1. Pt2S2SeTe in P3m1: LDA (remark: doubtful: it relaxed to a cell whose proportions differ from the given one's by over 8%) cell volume per atom 19 Å³/atom
2. CaMn2P2 in P-3m1, +0.75% uniaxial strain along [0001]: r²SCAN cell volume per atom 18 Å³/atom
3. AlB4N5 in I-4m2: GFN1-xTB (tight binding) cell volume per atom 7 Å³/atom
4. Sc2CuAl in Amm2: vdW-DF3-opt2 cell volume per atom 19 Å³/atom
5. ZnAuPtSr in R3m, #160: BEEF-vdW cell volume per atom 24 Å³/atom
6. RbKPdBr4 in Pmmm, at 6 GPa: PET-MAD-S 1.6 (machine-learned potential) cell volume per atom 28 Å³/atom
7. V2Nb3Ge in Cmmm, #65: HSE06 cell volume per atom 16 Å³/atom
8. Sr2CdBi2 in Cmc21: GGA-PBEsol cell volume per atom 34 Å³/atom
9. Al5P4As in I-4, #82, at 1 GPa: GFN1-xTB (tight binding) cell volume per atom 21 Å³/atom
10. Zn3BeSeTe2S in Pmm2, #25: PET-MAD-S 1.6+D3(BJ) (machine-learned potential) cell volume per atom 23 Å³/atom
11. PtLi2Rb2O4 in C2/m, #12: r²SCAN cell volume per atom 13 Å³/atom
12. AuCo3Ca2 in R-3m, #166, under biaxial strain of -2% in the (10-10) plane: r²SCAN cell volume per atom 17 Å³/atom
13. Zn3Rh6Nb2Hf in Immm, #71: r²SCAN cell volume per atom 15 Å³/atom
14. Zn3MgSTe3 in Amm2, #38: r²SCAN cell volume per atom 27 Å³/atom
15. HfAuMg2 in F-43m: r²SCAN cell volume per atom 19 Å³/atom
16. CdNbNi2 in P4/mmm: r²SCAN+rVV10 cell volume per atom 14 Å³/atom
17. Sc6GaN7 in Immm: r²SCAN cell volume per atom 11 Å³/atom
18. SnAu2Sb in R-3m, #166, under biaxial strain of -0.75% in the (11-20) plane: rMS-RPBEl cell volume per atom 23 Å³/atom
19. Al2NP in P3m1, #156, under biaxial strain of -1% in the (0001) plane: vdW-DF2 cell volume per atom 16 Å³/atom
20. InAlN2 in R3m, +0.8% biaxial strain in the (10-10) plane: PET-OMat-S (machine-learned potential) cell volume per atom 13 Å³/atom
21. Ni6Zr2HfSc3 in C2/m, #12: PET-OMat-S (machine-learned potential) cell volume per atom 16 Å³/atom
22. Sn3InC3N in Pm, #6: HSE06 cell volume per atom 16 Å³/atom
23. NiPt2Sc in P4/mmm, #123: HSE06 cell volume per atom 15 Å³/atom
24. Cu4BaAs2 in Cmmm, #65, under biaxial strain of +1.2% in the (100) plane: HSE06 cell volume per atom 19 Å³/atom [measured: unstrained Cu4BaAs2 (R-3m): volume = 18.09 Å³/atom (diffraction)]